First-principles data

formula & symmetry & case & measured & method & remark & volume [Å³ per atom] \\
\hline
ordered ZnS$_{0.5}$Te$_{0.5}$ & R3m, #160 & +2.25% axial strain in the [0001] direction & - & PBE & - & 24.9 \\
MnFe$_{2}$ & Fmmm, #69 & - & - & PBE & - & 11.2 \\
Ga2NAs & P3m1 & - & - & PBE+D3 & - & 17.1 \\
LuTaO$_{4}$ & P-4m2, #115 & - & LuTaO4 (P2/c): volume = 11.92 Å³/atom (diffraction) & PBE & doubtful & 11.5 \\